We ran HISS on C<sub>32</sub>H<sub>30</sub>O<sub>8</sub>S<sub>2</sub> in No. 2 (at 1 GPa) and found that its theoretical electronic band gap is 1.27 eV. When HfGaS<sub>2</sub> in No. 166 is calculated with HSE, the theoretical electronic band gap is 0.00 eV. We ran WC on CuHg<sub>2</sub>AlSe<sub>4</sub> in No. 8 (-1% strain applied along the [001] axis) (remark: doubtful: the gap is so narrow that the bands may be crossed or inverted) and found that its theoretical electronic band gap is 0.11 eV. We ran HSE on tristrontium aluminate in No. 139 (biaxially strained by +2.4% in the (100) plane, cell otherwise fixed) and found that its theoretical electronic band gap is 3.40 eV. Measurements on unstrained Sr3Al2O6 (Pa-3) find a band gap of 6.3 eV. When Hg<sub>3</sub>SSe<sub>2</sub> in No. 156 (+2% [0001] uniaxial strain, lateral dimensions fixed) is calculated with HSE, the theoretical electronic band gap is 0.00 eV. We ran DD-RSH-CAM on PbH<sub>4</sub>O<sub>2</sub>Br<sub>2</sub> in No. 12 and found that its theoretical electronic band gap is 5.66 eV. When manganese silicon telluride in No. 163 (at 4.5 GPa) is calculated with r²SCAN (remark: not the ground state), the theoretical electronic band gap is 0.00 eV. We ran OFR2 on Ba<sub>2</sub>CaTaS<sub>6</sub> in No. 12 and found that its theoretical electronic band gap is 0.00 eV. We ran WC on Ru<sub>2</sub>Al<sub>3</sub> in No. 139 (+1.5% strain applied along the [100] axis) and found that its theoretical electronic band gap is 0.00 eV. When MnCo<sub>3</sub> in No. 194 (biaxially strained by +2% in the (0001) plane) is calculated with r2SCAN-L, the theoretical electronic band gap is 0.00 eV. When Nb<sub>8</sub>Re in No. 139 is calculated with HSE12s, the theoretical electronic band gap is 0.00 eV. We ran MS1 on LaY<sub>2</sub>Ni<sub>4</sub>Zn<sub>2</sub> in No. 12 and found that its theoretical electronic band gap is 0.00 eV. We ran GGA-PBEsol on K<sub>2</sub>FeRuO<sub>6</sub> in No. 160 (-1% strain applied along the [0001] axis) and found that its theoretical electronic band gap is 0.00 eV. When Pd6Ge2Si in P-62m is calculated with AM05, the theoretical electronic band gap is 0.00 eV. When AlIn in No. 59 is calculated with HSE, the theoretical electronic band gap is 0.00 eV. We ran HSE on Mg<sub>2</sub>PbCl<sub>6</sub> in No. 162 (biaxially strained by +1.5% in the (0001) plane) and found that its theoretical electronic band gap is 5.23 eV. When Pu<sub>2</sub>Rh<sub>2</sub>In in No. 127 ([110]–[001] shear strain: +4.5%) is calculated with HSE, the theoretical electronic band gap is 0.00 eV. We ran GW (G0W0 from PBE) on NaNCO in No. 160 (biaxially strained by +2.4% in the (0001) plane, cell otherwise fixed) and found that its theoretical electronic band gap is 7.60 eV. We ran DFT-LDA on BaCu<sub>2</sub>Se<sub>2</sub> in No. 62 (biaxially strained by +3% in the (001) plane) and found that its theoretical electronic band gap is 0.58 eV. As measured, BaCu2Se2 (Pnma) has an optical gap of 1.8 eV (roughly, at room temperature, by optical transmission and diffuse reflectance, on a polycrystal). When carbon diselenide in No. 166 is calculated with DFT-LDA, the theoretical electronic band gap is 1.53 eV. When Co<sub>4</sub>Ru<sub>5</sub> in No. 139 (-1% strain applied along the [110] axis) is calculated with GGA-PBEsol, the theoretical electronic band gap is 0.00 eV. When TaFe2P2 in P-3m1 is calculated with HSE, the theoretical electronic band gap is 0.00 eV. We ran HSE on HgMg<sub>4</sub>S<sub>5</sub> in No. 82 (+4.5% strain applied along the [110] axis) and found that its theoretical electronic band gap is 3.32 eV. When InAlO3 in R3c (-2% biaxial strain in the (10-10) plane) is calculated with HSEsol, the theoretical electronic band gap is 4.08 eV.